DFT results

Mg11GeSe8S4 (space group R-3m) was studied in DFT-r2SCAN, where its E_f equals -1.39 eV atom⁻¹. Within DFT-r2SCAN, Ge9O17 (space group P21) is found to have a B_0 of 194 GPa. MgGaIO6 (space group P321) was studied in DFT-r2SCAN, where its B_0 equals 151 GPa. Within r²SCAN+rVV10, K2ZrGe2O7(10-2) (space group C2/c) is found to have a specific surface energy of 1.24 J/m². Within r²SCAN+rVV10, the (10-1) surface of (NH4)2ThW6(HS3)2(S2)4S2Cl12 (space group P-1) (against: water) (remark: about 0.8 eV more on a face of like energy) is found to have a semi-local DFT ionization potential (IP) of 5.48 eV and a depth of the conduction band minimum below the vacuum level in semilocal DFT of 3.22 eV. BaAl2C2(001) (space group I4/mcm) was studied in DFT-r2SCAN, where its specific surface energy equals 0.56 J/m². Ba2LuZrHO5 (space group Pmc21) was studied in DFT-r2SCAN, where its modulus of rigidity (G) equals 73 GPa and its Young modulus equals 183 GPa. Within DFT-PBEsol, Ni(NO3)2 (nickelous nitrate) (space group P-1) is found to have a total magnetic moment per atom of 0.00 μB/atom. Tl2Zr4N3 (space group P-3m1) was studied in DFT-r2SCAN, where its crystallographic density D_x equals 9.30 g cm⁻³, its E_coh equals 5.88 eV atom⁻¹ and its D(E_F) equals 0.432 per eV per atom. Experiment gives TiO (C2/m) a formation enthalpy of -542.6 kJ/mol (298 K, Kubaschewski thermochemical tables). Within DFT-r2SCAN, alpha-TiO (space group C2/m) is found to have an E_f of -2.75 eV atom⁻¹. MgBe2F6 (space group I4/mmm) was studied in DFT-HSE06, where its total magnetic moment per atom equals 0.00 μB/atom. Within DFT-r2SCAN, CaSiAs2 (space group I-42d) is found to have a calculated bandgap energy of 1.25 eV. TaNbIr (space group Cmmm) was studied in DFT-r2SCAN, where its E_f equals -0.55 eV atom⁻¹. Within G0W0 with spin-orbit coupling, MgZn2In3Al4SnSbN12 (space group P1) is found to have a calculated bandgap energy of 2.48 eV. CaGdLuO4 (space group Pnma) was studied in PBEsol, at the ground state's structure, where its Ce(III) 5d level depth below E_C (est.) equals 0.19 eV. Cu18Ni4Te15 (space group P4mm) was studied in DFT-r2SCAN, where its atomic volume equals 21.5 Å3/atom. Within r²SCAN+rVV10, Ag at an interstitial site in Cd2In8SnSe3S13 (space group R3m) is found to have a ΔV_rel(Ag_i) of 21.0 Å^3 and a total magnetic moment of the cell with one extra Ag atom relative to the pristine cell of 0.00 μ_B. Within DFT-r2SCAN, the (102) surface of PtBe (space group P4/mmm) is found to have a specific surface energy of 1.84 J/m². Within DFT-r2SCAN, Zn2Al2Se5 (space group C2) is found to have a crystallographic density D_x of 4.49 g cm⁻³, an E_hull (compound itself excluded from the hull) of 12 meV atom⁻¹ and an E_coh of 3.48 eV atom⁻¹. Within DFT-r2SCAN, CsTi6O6N3 (space group P-31m) is found to have a B_0 of 87 GPa. Within r²SCAN+rVV10, Cu2HfI6 (space group P21/c) is found to have a crystallographic density D_x of 5.52 g cm⁻³, an E_hull (compound itself excluded from the hull) of 40 meV atom⁻¹ and an E_coh of 3.24 eV atom⁻¹. Within r²SCAN+U, KNaBaCu4O8 (space group Pmmn) is found to have a total magnetic moment per atom of 0.00 μB/atom. ordered AcTe0.5Se0.5 (space group P63/mmc) was studied in r²SCAN+rVV10, where its total magnetic moment per atom equals 0.00 μB/atom. Nb2CSeS (space group P321) was studied in r²SCAN+rVV10, where its barrier height for layer gliding equals 0.18 meV Å⁻² and its interlayer sliding barrier (at the harder gap if there are two) equals 0.24 meV Å⁻². Lu2Cu3O7 (space group Pnnm) was studied in DFT-r2SCAN (remark: the magnetic order is undecided), where its maximum local magnetic moment equals 0.68 μ_B, its spontaneous magnetization equals 0.09 T, its spin polarization ratio at the Fermi energy (absolute value) equals 55 % and its E(lowest non-FM order) − E(FM) equals 0.0 meV per magnetic atom. Within DFT-r2SCAN, Hf12Re5Os4Ag5 (space group P4/m) is found to have an atomic volume of 17.8 Å3/atom. Within DFT-r2SCAN, LiReO3 (space group R3c) is found to have a B_0 of 151 GPa. Hf4Cu7ZnSi8 (space group P-42m) was studied in DFT-r2SCAN, where its E_f equals -0.34 eV atom⁻¹. In the lab, LiAlSiO4 (eucryptite) shows a formation enthalpy of -507.1 kcal/mol, or -3.141 eV/atom (298 K). LiAlSiO4 (space group P6422) was studied in DFT-r2SCAN, where its E_f equals -3.01 eV atom⁻¹. Experiment gives CdAl2S4 (Fd-3m) a density of 3.65 g/cm³ (spinel, phase made at high pressure). Experiment gives CdAl2S4 (I-4) a band gap of 3.82 eV (single crystal, 295 K, transmittance and reflectance). Experiment gives CdAl2S4 (tetragonal, I-4) a band gap of 4.2 eV (approximate). spinel CdAl2S4 (space group Fd-3m) was studied in HSEsol, where its calculated lowest direct bandgap equals 3.47 eV, its calculated band gap including spin-orbit coupling equals 3.41 eV and its crystallographic density D_x equals 3.68 g cm⁻³. Within DFT-r2SCAN, Ca4Ir6O19 (space group I23) is found to have a B_0 of 92 GPa. Within DFT-r2SCAN, NiCu2Be2 (space group I4/mmm) is found to have a modulus of rigidity (G) of 80 GPa and a Young modulus of 207 GPa.